Calculated properties

With HSE06, we obtain for V2Co3Ni in Cmmm a calculated bandgap energy of 0.0 eV.
Calculations on BaMg2O3 in Immm (at 12 GPa) with QSGW yield a calculated bandgap energy of 6.3 eV.
With HSE06, we obtain for ZrGaZn2 in I4/mmm a lowest Γ-point phonon frequency excluding acoustic modes (imaginary reported as negative) of 52.91 cm-1.
With LDA, we obtain for SrNiSi2 in R-3m a N(E) within ~0.2 eV of E_F of 0.326 states/eV per atom, an average v_F of 6.215 10⁵ m/s, a polarization-averaged intraband plasma energy of 4.517 eV, an in-plane Drude plasma frequency of 4.962 eV, a free-carrier plasma energy in the c direction of 3.459 eV and a direction-averaged ρλ of 17.18 10⁻¹⁶ Ω m².
Calculations on HgCu4 in I4/m with PET-OMAD-S (machine-learned potential) (remark: without LO-TO splitting) yield a highest Γ-point phonon frequency of 200 cm-1.
With PBEsol, we obtain for Mg2CdZn2S5 in I-4m2 an electron band mass of 0.20 mₑ.
Calculations on SrSnV2O8 in P-3m1 with CAM-B3LYP+SOC yield a calculated bandgap energy of 8.0 eV.
With MACE-MPA-0 (machine-learned potential), we obtain for NbAuB in P-62m (remark: without LO-TO splitting) a highest Γ-point phonon frequency of 436 cm-1.
Calculations on Na2CuGaF6 in C2/m with r2SCAN yield a volume per atom of 14 Å^3/atom.
With r2SCAN, we obtain for Mg4TeS3 in Cm an electron band mass of 0.28 mₑ.
With TASK, we obtain for LiAgGa2S4 in I-4 (remark: doubtful) a harmonic mean of the directional hole effective masses of 1.949 mₑ.
With r2SCANh, we obtain for ZrTiS4 in Imma a calculated bandgap energy of 0.6 eV.
With r2SCAN, we obtain for TaMoN2 in Pmn21 a crystal density of 10.19 g/cc, a mean NN distance of 1.970 Å, an a of 3.196 Å, a lattice parameter b of 5.168 Å, a c lattice constant of 6.016 Å and a mean distance d_avg of the 4 nearest atoms from the Mo site of 2.029 Å.
Calculations on Sr2AgAu4Sb3 in P-4m2 with r2SCAN yield a N(E) within ~0.2 eV of E_F of 0.282 states/eV per atom.
Calculations on MgBi2O6 in P42/mnm (+1% biaxial strain in the (001) plane, other dimensions held) with PET-OMat-S (machine-learned potential) yield a strain energy of 1.965 meV atom⁻¹ and a mean biaxial stress (tension positive) of 2.279 GPa.
Calculations on NaAlSiSe4 in I-4 with PET-OMat-S (machine-learned potential) yield a volume per atom of 27 Å^3/atom.
With TPSS, we obtain for AgAuSb in P4/nmm a N(E) within ~0.4 eV of E_F of 0.308 states/eV per atom.
With r2SCAN, we obtain for MgZnRb2F6 in Fm-3m an E_f of -3.2 eV per atom.
With vdW-DF3-opt2, we obtain for Be6S5O in P31m an electron band mass of 0.51 mₑ.
Calculations on AsSeCl in P3m1 (at 4 GPa) with rVV10 yield a volume per atom of 23 Å^3/atom.
Experiment gives SbTaO4 (Pna21) a band gap of 3.7 eV (powder, diffuse reflectance). With r2SCAN+D3(BJ)-ATM, we obtain for SbTaO4 in Pnc2 a calculated bandgap energy of 3.2 eV.
With r2SCAN, we obtain for BaPdGe3 in I4mm (-1% uniaxial strain along [110]) (remark: without LO-TO splitting) a highest Γ-point phonon frequency of 204 cm-1.
With PBEsol, we obtain for YLuNbAsO8 in I-4m2 a lowest Γ-point phonon frequency excluding acoustic modes (imaginary reported as negative) of 76.26 cm-1, an average ε_∞ of 3.920, an orientationally averaged refractive index in the long-wavelength limit of 1.980 and a birefringence (n_e − n_o) of 0.183.
With PET-OMAD-S (machine-learned potential), we obtain for WVSi2 in P4mm a lowest Γ-point phonon frequency excluding acoustic modes (imaginary reported as negative) of 189.0 cm-1.
With r2SCAN, we obtain for Ba2CuO3 in Immm (+0.75% biaxial strain in the (001) plane) an a of 3.830 Å, a lattice parameter b of 4.148 Å, a c lattice constant of 12.98 Å, a crystal density of 6.223 g/cc, a mean NN distance of 2.195 Å and a shortest O–neighbor distance in the first coordination shell of 1.908 Å.
Calculations on NbPt in Amm2 with HSE06 yield a N(E) within ~0.2 eV of E_F of 0.572 states/eV per atom.
Calculations on HfZr4 in Immm (+2% biaxial strain in the (010) plane) with PET-MAD-S 1.6 (machine-learned potential) yield a volume per atom of 24 Å^3/atom.
With r2SCAN+D3(BJ), we obtain for In3P2As in P-3m1 a N(E) within ~0.2 eV of E_F of 0.449 states/eV per atom.
Calculations on Al3Au4Sn in Im-3m with r2SCAN yield a volume per atom of 18 Å^3/atom.
When Fe3N (P6322) is measured, the ordered moment is 2 μB (powder, for Fe, SQUID magnetometry). With v2-sregTM, we obtain for Fe3N in P6322 a N(E) within ~0.2 eV of E_F of 0.691 states/eV per atom, a near-E_F spin polarization of -46.54 % and a maximum local spin moment of 2.194 Bohr magnetons.
Calculations on Lu2TiO5 in C2/c with PBEsol yield an E_f of -3.4 eV per atom.
With r2SCAN, we obtain for TiAu2 in I4/mmm (-1.2% biaxial strain in the (100) plane) a lowest Γ-point phonon frequency excluding acoustic modes (imaginary reported as negative) of 114.3 cm-1.